Calculated properties

gallium aluminum arsenide (Ga2AlAs3) in P3m1, #156 was studied in DFT (LDA) (remark: doubtful), where its static εr equals 14.6.
Within DFT-PBEsol, c-boron nitride (-1.5% (111) biaxial strain) is found to have a static εr of 6.8. Experiment gives unstrained BN (zincblende, F-43m) a static permittivity of 7.1.
antiperovskite lithium oxide chloride (+0.75% (111) biaxial strain) was studied in DFT-PBEsol, where its static εr equals 15.8.
magnesium zinc chloride (MgZnCl4) in P2/m, #10 was studied in PBE+D3(BJ), where its static εr equals 7.4.
Within DFT-PBE, chalcopyrite SnMgP2 (remark: doubtful) is found to have a static εr of 12.0.
sodium tantalum selenide (NaTaSe3) in R3c, #161 was studied in DFT-PBEsol (remark: doubtful), where its static εr equals 77.8.
chalcopyrite MgSiN2 in I-42d (+1.5% biaxial strain in the (001) plane) was studied in DFT-PBE, where its static εr equals 9.5. Experiment gives unstrained MgSiN2 (Pna21) a static permittivity of 10 (powder).
wurtzite ZnTe in P63mc was studied in DFT-PBE (remark: doubtful), where its static εr equals 11.6. As measured, ZnTe (cubic, F-43m) has a static permittivity of 10.4 (300 K).
Within DFT-PBEsol, zinc-blende boron monophosphide in F-43m, #216 (+1.2% (110) biaxial strain) is found to have a static εr of 9.4. When unstrained BP (F-43m) is measured, the static permittivity is 11.
Within DFT-PBE, Zn2TeSe in P-4m2, #115 ((100) biaxial strain, ε∥ = +1%, ε⊥ = 0) (remark: doubtful) is found to have a static εr of 12.2.
InGaAl2O6 in R3 (at 2.5 GPa) was studied in DFT-PBEsol, where its static εr equals 12.2.
Within DFT-PBEsol, GdFeO3-type barium zirconium trisulfide (+2% (100) biaxial strain) (remark: doubtful) is found to have a static εr of 33.6. When unstrained BaZrS3 (distorted perovskite (GdFeO3 type), Pnma) is measured, the static permittivity is 80 (single crystal, impedance spectroscopy).
Within DFT-PBE, indium scandium nitride (InScN2) in R3m, #160 (remark: doubtful) is found to have a static εr of 13.6.
Li2KBN2 in I4/mmm, #139 was studied in DFT (LDA), where its static εr equals 11.1.
Within DFT-PBEsol, aluminum gallium oxide (AlGaO3) in R3c, #161 (+2% (11-20) biaxial strain) is found to have a static εr of 13.5.
Within DFT-PBEsol, SnGe2SiO8 in P2/m (-1% biaxial strain in the (001) plane) is found to have a static εr of 13.0.
scandium indium nitride (Sc2InN3) in P-3m1, #164 was studied in DFT-PBEsol, where its static εr equals 45.0.
Within DFT-r2SCAN, indium monophosphide (remark: doubtful) is found to have a static εr of 12.7. As measured, it has a static permittivity of 12.4 (300 K).
SnSi7C8 in P3m1, #156 (-2% strain applied along the [0001] axis) was studied in DFT-PBEsol, where its static εr equals 11.0.
Within DFT-PBEsol, Al2ScN3 in P3m1 (+4.5% uniaxial strain along [1-100], other dimensions held) is found to have a static εr of 11.5.
Ti2N2O in Imm2, #44 (same cell size and shape as Ge2N2O) was studied in DFT-PBEsol, where its static εr equals 11.7.
Within DFT-PBEsol, lanthanum scandium oxide in P21/m, #11 (same cell size and shape as LaYO3) is found to have a static εr of 21.8. As measured, unstrained LaScO3 (Pnma) has a static permittivity of 30 (298 K).
Mg3SeTe2 in P3m1, #156 (+1% (0001) biaxial strain) was studied in DFT-PBEsol, where its static εr equals 8.0.
Within DFT-PBE, calcium lead fluoride (CaPbF4) in P4/mmm, #123 (remark: doubtful) is found to have a static εr of 15.9.